[DFT-HSE06] Hf2ZrS2Se4, neutral S-on-Se antisite defect (next to 2 Hf and 1 Zr) in a sheet, 27-atom host supercell, chemical potentials taken from the elemental phases (remark: doubtful: it includes the strain energy of another functional's geometry): formation energy = -0.26 eV
[DFT-r2SCAN] ZrGeO4 (zirconium germanate) (I41/amd), (110) facet, 7.1 Å thick: electron affinity = 3.93 eV
[DFT-HSE06] Y3Pd2Zn (P-3m1), neutral Y vacancy (next to 4 Pd and 4 Zn), 36-atom cell, from the pure elements (remark: doubtful: it includes the strain energy of another functional's geometry): formation energy = 1.99 eV
[DFT-HSE06] CdHgSSe (P3m1), Te on the S site (next to 4 Cd), site fraction 1/9: calculated widest gap near the Fermi level = 0.516 eV, calculated gap between filled and empty levels = 0.516 eV
[DFT-r2SCAN] ScInTe2 (R3m), Bi on the Te site (site 1 of 2), site fraction 1/14: substitution energy = 1.63 eV
[MACE-MPA-0 (machine-learned potential)] Pt2NiGa (P4/mmm), Zn substituting for Pt, 1 in 16: substitution energy = 0.09 eV
[DFT-r2SCAN] La3GeN (P4/mbm), (100) surface, 3.5 Å film: mean distance to the nearest neighbour = 2.535 Å, distance between the film's outermost nuclei = 2.294 Å, shortest distance between two atoms = 2.301 Å
[DFT-PBEsol] Mo2Al (P-3m1): bulk modulus = 218 GPa
[rVV10] Bi2Te2Se (Cm): bulk modulus = 32 GPa [expt.: Bi2Te2Se (alloy, R-3m): bulk modulus 38.3 GPa (synchrotron powder diffraction)]
[vdW-DF2] Hf2ZrV2Se10 (C2/m), P on the Se site (next to 2 Hf and 1 V), doped with 10% phosphorus: density of states within about 0.4 eV of the Fermi level = 0.438 states/eV per atom, spin polarisation near the Fermi level = 51.87 %, net spin moment of the cell = 1.349 μB, largest spin moment on one atom = 1.352 μB
[DFT-r2SCAN] RhAuCuZn (F-43m), (110) facet, 4.3 Å thick: density of states within about 0.2 eV of the Fermi level = 0.496 states/eV per atom
[DFT-PBEsol] MoMnIrSi (F-43m): formation energy = -0.41 eV/atom
[DFT-PBEsol] Mg2HfSnO6 (R3), Lu on the Hf site, site fraction 1/4: substitution energy = 2.91 eV
[B1WC] Mg2ZnSSe2 (Cmc21), Te on the Se site, site fraction 1/16: calculated widest gap near the Fermi level = 3.354 eV, calculated gap between filled and empty levels = 3.354 eV
[DFT-HSE06] In2Al2AsSb3 (P1), (010) facet, 6.6 Å thick: calculated smallest direct gap = 0.859 eV
[DFT-PBEsol] Y3RuI3 (P21/m), Ta on the Y site (12-fold site), site fraction 1/12 (remark: doubtful: the moment doesn't fit the electron count, so bands are partly filled on this k-mesh): net spin moment of the cell = 0.654 μB, largest spin moment on one atom = 0.382 μB
[EV93] HfZrRuCo (F-43m), (110) surface, 9.0 Å film (remark: doubtful): work function = 3.64 eV
[DFT-r2SCAN] Mg2ZnO3, (001) surface slab, ~13 Å slab cut parallel to the {100} planes of the cubic parent structure: electron affinity = 3.01 eV
[DFT-r2SCAN] Ba2MgGa4Al3 (C222): density of states within about 0.4 eV of the Fermi level = 0.291 states/eV per atom
[DFT-r2SCAN] La2Ru4Al3InB2 (I4mm): density of states within about 0.4 eV of the Fermi level = 0.373 states/eV per atom, energy of mixing from LaRu2Al2B and LaRu2In2B in the P4/mmm structure = -2.813 meV/atom
[DFT-PBEsol] GaAl2Sb3 (Cc), (010) facet, 19.5 Å thick: electron affinity = 4.20 eV
[DFT-HSE06] Hf2TaSSe5, neutral vacant Hf site (next to 2 S and 4 Se) in a sheet, 27-atom supercell (remark: doubtful): work function = 6.14 eV
[HISS+SOC] PbClI (P4/nmm), (100) facet, 14.2 Å thick: ionization potential = 7.04 eV
[MS0] CsKAgSb (Ama2), neutral Cu interstitial, 32-atom cell, from the pure elements (remark: doubtful: it includes the strain energy of another functional's geometry): formation energy = 2.07 eV